Crystal	Symmetry	Functional	HSE06 electronic dielectric constant	measured
chalcopyrite ZnSiAs2	-	HSE06, on the structure from r2SCAN+rVV10	10.21	electronic permittivity = 10.475 (along c)
GaAlN2	P3m1	HSE06, on the structure from r2SCAN	4.61	Al0.5Ga0.5N (alloy, P63mc): electronic permittivity = 4.4 (film, in the basal plane, infrared ellipsometry)
AgGaSnSe4	I-4	HSE06, on the structure from r2SCAN	6.83	-
Sr2ScF7	P2_1/c	HSE06, on the structure from r2SCAN	2.27	-